PBEsol run on YAl2 [Fd-3m] finished: softest optical mode frequency at q = 0 (negative if unstable) = 160.0 1/cm
PBE0@PBE run on rock-salt AgCl [Fm-3m], -1.5% uniaxial strain parallel to [001] finished: calculated Eg = 3.1 eV [experimental value: unstrained AgCl (Fm-3m): band gap = 3.0 eV]